r2SCAN gives a Mo-for-Zr substitution in orthorhombic perovskite SrZrO3 (Pnma) (with 12.5% molybdenum) (remark: doubtful: differences from other cells or methods may come from unequal k-meshes, smearings or other settings) a maximum spin magnetic moment on a single atom of 1.199 μB.
HSE06 predicts that ε-Co3N has a maximum spin magnetic moment on a single atom of 1.420 μB.
HISS predicts that Nb3MnSe6 (P6_322) has a maximum spin magnetic moment on a single atom of 4.387 μB.
r²SCAN+D3(BJ)-ATM predicts that a Cs2RhF4Cl2(100) slab (I4/mmm) (3.5 Å slab) has a maximum spin magnetic moment on a single atom of 0.670 μB.
HLE16 gives Ba2LaRuO6 (R-3) (remark: not the ground state) a maximum spin magnetic moment on a single atom of 2.167 μB. Experimentally, Ba2LaRuO6 (P-1) has an ordered moment of 1.96 μB (powder, for Ru, neutron diffraction).
HSE03 predicts that MnS2 (P-3m1) has a maximum spin magnetic moment on a single atom of 3.474 μB. In experiments on MnS2 (Pa-3), the ordered moment is 5 μB (for Mn, 4.2 K).
LDA gives a wolframite-type NiMoO4(001) slab (P2/c) (9.7 Å slab) (remark: not the ground state) a maximum spin magnetic moment on a single atom of 1.481 μB.
vdW-DF2 predicts that Ga12Al2CN13 (C2) (remark: doubtful) has a maximum spin magnetic moment on a single atom of 0.213 μB.
PBEsol predicts that a N-for-O substitution (site 1 of 4) in La2TaNbO8 (C2) (substituted fraction x = 1/16) (remark: doubtful) has a maximum spin magnetic moment on a single atom of 0.456 μB.
optPBE-vdW gives L12 MnNi3 (Pm-3m) a maximum spin magnetic moment on a single atom of 3.219 μB. In the lab, it shows an ordered moment of 3.2 μB (for Mn, ordered alloy).
r2SCAN gives MnBiVO5 (P1) a maximum spin magnetic moment on a single atom of 4.240 μB.
HSE06 gives a NdTlS2(11-20) slab (R-3m) (4.1 Å slab) a maximum spin magnetic moment on a single atom of 2.852 μB.